First-principles data

Compound	Space group	System	Functional	Remark	Result	experiment
barium aluminum tantalate	Fm-3m	initial space group R-3	r2SCAN+D3(BJ)	-	shear modulus (Hill average) 109.4 GPa; Young's modulus (Hill average) 273.4 GPa; elastic constant C11 280.1 GPa; elastic constant C12 133.2 GPa; elastic constant C44 142.9 GPa	-
AlB$_2$N$_2$P	P3m1	-	DFT-PBEsol	-	shear modulus (Hill average) 135.3 GPa; Young's modulus (Hill average) 335.0 GPa; elastic constant C11 386.4 GPa; elastic constant C12 154.3 GPa; elastic constant C13 78.07 GPa	-
CsCl-type caesium iodide	Pm-3m	-	DFT-PBE	-	shear modulus (Hill average) 8.08 GPa; Young's modulus (Hill average) 20.51 GPa; elastic constant C11 27.67 GPa; elastic constant C12 8.41 GPa; elastic constant C44 7.18 GPa	shear modulus 7.1 GPa (cubic, 293 K, polycrystalline average calculated from single-crystal elastic data), Young's modulus 18 GPa (cubic, polycrystal, 293 K), C11 24.5 GPa (CsCl structure, single crystal, 298 K, adiabatic, ultrasonic), C12 6.61 GPa (CsCl type, single crystal, 298 K), C44 6.2 GPa (single crystal, 293 K, ultrasonic)
α-PbO2-type tin(IV) oxide	Pbcn	-	MACE-MPA-0 (machine-learned potential)	-	shear modulus (Hill average) 82.30 GPa; Young's modulus (Hill average) 213.6 GPa; energy relative to the rutile structure 15.34 meV/atom	SnO2 (P42/mnm): shear modulus 101.7 GPa, Young's modulus 263 GPa (298 K)
rock-salt stannous telluride	-	-	rVV10	doubtful: the cell's symmetry or starting geometry may have kept it from a lower structure	shear modulus (Hill average) 26.69 GPa; Young's modulus (Hill average) 65.73 GPa; Poisson's ratio (Hill average) 0.231; longitudinal speed of sound in a polycrystal 3.551 km/s; transverse speed of sound in a polycrystal 2.100 km/s; elastic Debye temperature 214.2 K	shear modulus 20.8 GPa (isotropic average of measured elastic constants), Young's modulus 51.2 GPa (ultrasonic pulse echo), Poisson's ratio 0.267 (isotropic average of measured elastic constants), longitudinal speed of sound 3005 m/s, transverse speed of sound 1838 m/s, Debye temperature 170.5 K (NaCl structure, from elastic constants, from room-temperature elastic constants)
AuAg2PdIn	R3m	-	SevenNet-l3i5 (machine-learned potential)	-	shear modulus (Hill average) 17.62 GPa; Young's modulus (Hill average) 49.76 GPa; elastic constant C11 100.5 GPa; elastic constant C12 77.50 GPa; elastic constant C13 89.74 GPa; elastic constant C33 183.6 GPa	-
GaBi	F-43m	on the lattice of GaSb	DFT-PBE	-	shear modulus (Hill average) 22.27 GPa; Young's modulus (Hill average) 59.31 GPa; elastic constant C11 77.61 GPa; elastic constant C12 49.24 GPa; elastic constant C44 30.14 GPa; Poisson's ratio (Hill average) 0.332	-
ordered ZnS$_{0.75}$Se$_{0.25}$	P3m1	-	SevenNet-l3i5 (machine-learned potential)	-	shear modulus (Hill average) 26.83 GPa; Young's modulus (Hill average) 70.77 GPa; elastic constant C11 103.1 GPa; elastic constant C12 51.25 GPa; elastic constant C13 39.54 GPa; elastic constant C33 118.9 GPa	-
RbYV2O6	P4/mmm	-	PET-OMat-S (machine-learned potential)	-	shear modulus (Hill average) 87.77 GPa; Young's modulus (Hill average) 223.9 GPa; elastic constant C11 248.6 GPa; elastic constant C12 115.4 GPa; elastic constant C13 103.2 GPa; elastic constant C33 373.1 GPa	-
ordered ZnS$_{0.25}$Se$_{0.5}$Te$_{0.25}$	P3m1	-	PET-OMat-S (machine-learned potential)	-	shear modulus (Hill average) 25.42 GPa; Young's modulus (Hill average) 65.81 GPa; elastic constant C11 89.26 GPa; elastic constant C12 38.97 GPa; elastic constant C13 29.04 GPa; elastic constant C33 108.3 GPa	-
ordered Hg$_{0.25}$Cd$_{0.75}$S$_{0.75}$Se$_{0.25}$	P3m1	-	optB88-vdW	-	shear modulus (Hill average) 13.71 GPa; Young's modulus (Hill average) 37.73 GPa; elastic constant C11 70.17 GPa; elastic constant C12 43.96 GPa; elastic constant C13 36.96 GPa	-
HgZnSe2	P63mc	on the lattice of HgZnS2	Stillinger-Weber (force field)	-	shear modulus (Hill average) 23.57 GPa; Young's modulus (Hill average) 65.09 GPa; elastic constant C11 105.5 GPa; elastic constant C12 68.96 GPa; elastic constant C13 84.75 GPa; elastic constant C33 165.2 GPa	-
wurtzite InP	P63mc	-	vdW-DF-cx	-	shear modulus (Hill average) 29.81 GPa; Young's modulus (Hill average) 77.19 GPa; elastic constant C11 106.0 GPa; elastic constant C12 46.17 GPa; elastic constant C13 33.85 GPa	InP (F-43m): shear modulus 34.3 GPa (isotropic average of measured elastic constants), Young's modulus 86 GPa
zinc-blende Si$_{0.5}$Ge$_{0.5}$	F-43m	-	MACE-MPA-0 (machine-learned potential)	-	shear modulus (Hill average) 42.90 GPa; Young's modulus (Hill average) 108.1 GPa; elastic constant C11 115.4 GPa; elastic constant C12 55.05 GPa; elastic constant C44 54.32 GPa	-
CaCu2GeSe4	I-4	-	MACE-MPA-0 (machine-learned potential)	-	shear modulus (Hill average) 10.10 GPa; Young's modulus (Hill average) 28.31 GPa; elastic constant C11 61.77 GPa; elastic constant C12 41.52 GPa; elastic constant C13 43.45 GPa; elastic constant C33 54.90 GPa	-
BaSrHfSnO$_6$	P4$_2$/mmc	-	DFT-PBEsol	-	shear modulus (Hill average) 98.80 GPa; Young's modulus (Hill average) 246.7 GPa; elastic constant C11 293.3 GPa; elastic constant C12 116.8 GPa; elastic constant C13 83.21 GPa	-
dibismuth tritelluride	R-3m	-	PBE+D3(BJ)	-	shear modulus (Hill average) 23.27 GPa; Young's modulus (Hill average) 57.77 GPa; elastic constant C11 74.57 GPa; elastic constant C12 18.06 GPa; elastic constant C13 26.48 GPa	shear modulus 18 GPa (polycrystal, 300 K, resonant ultrasound), Young's modulus 32 GPa, C11 68.47 GPa (single crystal, 300 K), C12 21.8 GPa (280 K, ultrasound), C13 27.04 GPa (single crystal, 300 K)
lithium zinc nitride	P-43m	-	PET-MAD-S 1.6 (machine-learned potential)	-	shear modulus (Hill average) 77.17 GPa; Young's modulus (Hill average) 186.8 GPa; highest zone-centre vibration of the computed cell 555.8 cm⁻¹; energy relative to the F-43m order 61.90 meV/atom; Poisson's ratio (Hill average) 0.211; longitudinal speed of sound in a polycrystal 6.642 km/s	-
ordered HgS$_{0.5}$Se$_{0.5}$	P-4m2	-	AM05	-	shear modulus (Hill average) 15.90 GPa; Young's modulus (Hill average) 43.29 GPa; elastic constant C11 80.00 GPa; elastic constant C12 30.03 GPa; elastic constant C13 46.19 GPa; elastic constant C33 63.67 GPa	-
Sc2GaN3	P4/mmm	on the lattice of Sc2AlN3	DFT-r2SCAN	-	shear modulus (Hill average) 168.3 GPa; Young's modulus (Hill average) 410.3 GPa; elastic constant C11 476.0 GPa; elastic constant C12 93.90 GPa; elastic constant C13 150.1 GPa	-
RuCo$_2$NiSi$_8$	R3m	-	MACE-MPA-0 (machine-learned potential)	-	shear modulus (Hill average) 40.71 GPa; Young's modulus (Hill average) 113.2 GPa; elastic constant C11 230.5 GPa; elastic constant C12 138.2 GPa; elastic constant C13 138.5 GPa; elastic constant C33 261.0 GPa	-
fcc metallic silver	-	-	PET-OMAD-S (machine-learned potential)	-	shear modulus (Hill average) 40.62 GPa; Young's modulus (Hill average) 108.8 GPa; elastic constant C11 148.2 GPa; elastic constant C12 94.59 GPa; elastic constant C44 53.70 GPa	shear modulus 29 GPa (fcc), Young's modulus 82.7 GPa (293 K, isotropic aggregate), C11 124 GPa (single crystal, 300 K), C12 93.7 GPa (single crystal, 300 K, adiabatic), C44 46 GPa (fcc, single crystal)
tetragonal tungstia	P4/nmm	-	DFT-PBE	-	shear modulus (Hill average) 90.86 GPa; Young's modulus (Hill average) 228.2 GPa; energy relative to the P-421m structure 3.99 meV/atom; Poisson's ratio (Hill average) 0.256; longitudinal speed of sound in a polycrystal 6.421 km/s	-
trigonal Te	P3121	-	PBE+D3(BJ)	-	shear modulus (Hill average) 23.90 GPa; Young's modulus (Hill average) 58.81 GPa; energy relative to the P3221 structure 0.00 meV/atom; Poisson's ratio (Hill average) 0.231	shear modulus 16 GPa (trigonal), Young's modulus 41 GPa, Poisson's ratio 0.33 (hexagonal)
lanthanum hexaboride	Pm-3m	-	SevenNet-l3i5 (machine-learned potential)	-	shear modulus (Hill average) 84.66 GPa; Young's modulus (Hill average) 219.0 GPa; elastic constant C11 368.1 GPa; elastic constant C12 80.95 GPa; elastic constant C44 58.57 GPa; Poisson's ratio (Hill average) 0.293	Young's modulus 400 GPa, C11 453.3 GPa (single crystal, 300 K, sound velocity), C12 18 GPa (single crystal, 200 K, ultrasonic), C44 90.1 GPa (single crystal, 300 K, sound velocity), Poisson's ratio 0.2
ordered Ga$_{0.5}$Al$_{0.5}$P$_{0.5}$Sb$_{0.5}$	P3m1	-	DFT-PBE	-	shear modulus (Hill average) 33.27 GPa; Young's modulus (Hill average) 83.19 GPa; elastic constant C11 99.57 GPa; elastic constant C12 35.74 GPa; elastic constant C13 24.78 GPa; elastic constant C33 130.8 GPa	-
Fe$_4$CoMn	Pm	-	PET-OMat-S (machine-learned potential)	-	shear modulus (Hill average) 82.36 GPa; Young's modulus (Hill average) 211.2 GPa	-
ordered ZnS$_{0.4}$Se$_{0.4}$Te$_{0.2}$	R3m	-	PET-MAD-S 1.6 (machine-learned potential)	-	shear modulus (Hill average) 30.12 GPa; Young's modulus (Hill average) 77.81 GPa; elastic constant C11 104.1 GPa; elastic constant C12 44.86 GPa; elastic constant C13 35.38 GPa; elastic constant C33 120.9 GPa	-
ordered AlP$_{0.25}$As$_{0.75}$	P3m1	-	GFN1-xTB (tight binding)	-	shear modulus (Hill average) 30.08 GPa; Young's modulus (Hill average) 78.64 GPa; elastic constant C11 111.7 GPa; elastic constant C12 53.05 GPa; elastic constant C13 36.49 GPa; elastic constant C33 136.5 GPa	-
Ba$_2$OI$_2$	Ibam	-	MACE-MPA-0 (machine-learned potential)	-	shear modulus (Hill average) 10.24 GPa; Young's modulus (Hill average) 26.76 GPa; Poisson's ratio (Hill average) 0.307; longitudinal speed of sound in a polycrystal 2.755 km/s; transverse speed of sound in a polycrystal 1.453 km/s; elastic Debye temperature 144.8 K	-
ordered Nb$_{0.5}$Ta$_{0.5}$C	R3m	-	PET-OMAD-S (machine-learned potential)	-	shear modulus (Hill average) 63.22 GPa; Young's modulus (Hill average) 173.1 GPa; elastic constant C11 315.3 GPa; elastic constant C12 178.6 GPa; elastic constant C13 166.6 GPa; elastic constant C33 321.2 GPa	-
Al$_3$PSb$_2$	P3m1	-	PET-OMat-S (machine-learned potential)	-	shear modulus (Hill average) 29.90 GPa; Young's modulus (Hill average) 76.07 GPa; elastic constant C11 96.84 GPa; elastic constant C12 37.81 GPa; elastic constant C13 28.88 GPa; elastic constant C33 116.6 GPa	-